DFT results

MACE-MPA-0 (machine-learned potential) predicts that Cu2Sb-type MnAlGe has a volume of 15 A^3/atom. In experiments on it, the volume is 15.15 Å³/atom (diffraction).